First-principles data

[r2SCAN+rVV10] C8H5NOS2 (Pna21): volume = 11.4 Å³ per atom
[r2SCAN] La2MnInS5 (Cmc2_1): volume = 22.9 Å³ per atom
[r2SCAN+rVV10] La3SnO (Cmmm): volume = 26.0 Å³ per atom
[r2SCAN] La3Ru2Cu2Ge4 (Immm): volume = 20.5 Å³ per atom
[r2SCAN] Cs2TcO4 (Pnma): volume = 22.8 Å³ per atom
[r2SCAN] LaAlSi2 (Pnma): volume = 20.4 Å³ per atom [experimental value: LaAlSi2 (P-3m1): volume 21.80 Å³/atom (diffraction)]
[r2SCAN] Y2NiPt4Si3 (P-4m2): volume = 17.0 Å³ per atom
[r2SCAN] Fe3Al2Si4 (Cmcm): volume = 12.2 Å³ per atom [experimental value: volume 12.81 Å³/atom (293 K, diffraction)]
[r2SCAN] La2Rh3ZnSn4 (P-4m2): volume = 22.2 Å³ per atom
[r2SCAN+U+rVV10] RbSrMnBr5 (C2/c): volume = 37.3 Å³ per atom
[r2SCAN] SrCa3Cu (Pm-3m): volume = 38.8 Å³ per atom
[r2SCAN+rVV10] C4H6N14Ni (P-1): volume = 9.8 Å³ per atom [experimental value: volume 10.23 Å³/atom (293 K, diffraction)]
[r2SCAN] Co2SbTe (P-6m2): volume = 18.3 Å³ per atom
[r2SCAN] ErCuAs2 (P4/nmm): volume = 18.2 Å³ per atom [experimental value: volume 18.30 Å³/atom (293 K, diffraction)]
[r2SCAN] Ca2Ag2In (P4/mbm): volume = 25.1 Å³ per atom
[r2SCAN] Cu2TeSeS2 (Cmc2_1): volume = 22.1 Å³ per atom
[r2SCAN+U] Cr2VO6 (Pbcn): volume = 9.5 Å³ per atom
[r2SCAN+rVV10] Cs3Ce3SnS8 (R-3m): volume = 32.0 Å³ per atom
[r2SCAN] Tm6Ni2Sn (Immm): volume = 24.0 Å³ per atom
[r2SCAN] ordered In1.5Al0.5F3 (Immm): volume = 17.8 Å³ per atom
[r2SCAN] Nb15W (Cmmm): volume = 17.9 Å³ per atom
[r2SCAN] Ni3RhZn4 (Pmmm): volume = 12.0 Å³ per atom
[r2SCAN] Ba5Sr7Ca (C2/m): volume = 59.7 Å³ per atom
[r2SCAN+rVV10] La3GeTe2 (Immm): volume = 32.9 Å³ per atom